First-principles data

1. Nb5Ge3 (space group P63/mcm): r²SCAN lattice parameter a 7.673 angstrom, c-axis length 5.309 angstrom; vs measured: a = 7.65, c = 5.33 Å (hexagonal, impurity phase in Nb3Ge sample)
2. B1-phase Al$_{0.75}$Sc$_{0.25}$N with Ga occupying 16.7% of cation sites, zero stress, one Al$_{28}$Sc$_{12}$Ga$_{8}$N$_{48}$ special quasirandom structure (SQS): LDA lattice parameter a 4.164 angstrom
3. wz-AlN:Be,Hf with 8.33% Be and 8.33% Hf as percentages of all cation sites, zero stress, one Al$_{40}$Be$_{4}$Hf$_{4}$N$_{48}$ special quasirandom structure (SQS): PBEsol (remark: not checked against measurements) lattice parameter a 3.140 angstrom, unit-cell parameter c 4.949 angstrom
4. wz-GaN:Zn,Ti with 8.33% Zn and 8.33% Ti as percentages of all cation sites, (0001)-oriented film at +2% biaxial strain, single Ga$_{40}$Zn$_{4}$Ti$_{4}$N$_{48}$ special quasirandom structure: PBEsol (remark: not checked against measurements) lattice parameter a 3.263 angstrom, unit-cell parameter c 5.120 angstrom
5. B1-phase Al$_{0.75}$Sc$_{0.25}$N with Lu occupying 12.5% of cation sites, zero stress, one Al$_{30}$Sc$_{12}$Lu$_{6}$N$_{48}$ special quasirandom structure (SQS): r²SCAN+rVV10 (remark: not checked against measurements) lattice parameter a 4.275 angstrom
6. TaN (tantalum(III) nitride) (space group Fm$\bar{3}$m, no. 225): RPBE (remark: in r2SCAN the structure is unstable, or nearly so, even before it's strained) lattice parameter a 4.439 angstrom; vs measured: a = 4.336 Å (δ, NaCl type, 298 K)
7. wurtzite AlN with Y on 8.33% of the cation sites, (0001) film at -2% biaxial strain, one quasi-random Al44Y4N48 cell: LDA (remark: not checked against measurements) lattice parameter a 3.086 angstrom, unit-cell parameter c 5.059 angstrom
8. Pb$_{3}$AgZr$_{5}$ (space group P6$_{3}$/mcm, no. 193): r²SCAN lattice parameter a 8.839 angstrom, c-axis length 5.975 angstrom
9. zinc blende AlN with Mg on 25% of the cation sites and Ti on 25% of the cation sites, stress-free, one quasi-random Al24Mg12Ti12N48 cell: LDA (remark: not checked against measurements) lattice parameter a 4.467 angstrom
10. planar-constrained hexagonal h-GaN with 25% of the cations replaced by Zn and 25% by Zr, zero stress, one Ga$_{24}$Zn$_{12}$Zr$_{12}$N$_{48}$ special quasirandom structure (SQS): r²SCAN+rVV10 (remark: not checked against measurements) lattice parameter a 3.447 angstrom, unit-cell parameter c 4.685 angstrom
11. CoSn-type PbRh: r²SCAN lattice parameter a 5.705 angstrom, c-axis length 4.460 angstrom; vs measured: a = 5.678, c = 4.428 Å (diffraction)
12. layered hexagonal (held flat) GaN with Sc on 16.7% of the cation sites, clamped to the wurtzite phase's (0001) plane at +3% biaxial strain, one quasi-random Ga40Sc8N48 cell: r²SCAN+rVV10 (remark: not checked against measurements) lattice parameter a 3.332 angstrom, unit-cell parameter c 4.697 angstrom
13. thiospinel nickel cobalt sulphide: r²SCAN lattice parameter a 9.301 angstrom; vs measured: a = 9.384 Å (spinel)
14. Pb$_{3}$La$_{5}$As (space group P6$_{3}$/mcm, no. 193): r²SCAN lattice parameter a 9.682 angstrom, c-axis length 7.416 angstrom
15. halite-structured Al$_{0.75}$Sc$_{0.25}$N with a cation-site Mg occupancy of 18.8% and compensating nitrogen vacancies making up 6.25% of the N sublattice, zero stress, one Al$_{27}$Sc$_{12}$Mg$_{9}$N$_{45}$ special quasirandom structure (SQS): LDA (remark: not checked against measurements) lattice parameter a 4.199 angstrom
16. Pca21-phase Hf$_{0.5}$Zr$_{0.5}$O$_{2}$ doped with 6.25% Ga and 6.25% Sc (cation-site basis) and containing 3.12% compensating O vacancies (O-site basis), zero stress, one Hf$_{14}$Zr$_{14}$Ga$_{2}$Sc$_{2}$O$_{62}$ special quasirandom structure (SQS): r²SCAN (remark: not checked against measurements; a more distorted form of the stress-free polar phase is lower) lattice parameter a 5.262 angstrom, b-axis lattice parameter 5.047 angstrom, unit-cell parameter c 5.077 angstrom